Calculated properties

EAM (force field) predicts that Ti3Mo2 (space group R-3m) (+2% biaxial strain in the (0001) plane) (remark: without LO-TO splitting) has a highest zone-center phonon frequency of 310 cm⁻¹.
DFT (PBEsol) predicts that K<sub>2</sub>HfH<sub>6</sub> (space group #189) (+0.5% equibiaxial strain in (0001)) (remark: without LO-TO splitting) has a highest zone-center phonon frequency of 1398 cm⁻¹.
hybrid DFT (HSE06) gives InAl3Ga3P4Sb3 (space group Cm) (remark: without LO-TO splitting) a highest zone-center phonon frequency of 429 cm⁻¹.
Experiment gives unstrained KF (Fm-3m) a highest zone-centre phonon of 185.8 cm⁻¹. DFT (r2SCAN) gives rock salt potassium fluoride (+0.8% equibiaxial strain in (111)) (remark: without LO-TO splitting) a highest zone-center phonon frequency of 194 cm⁻¹.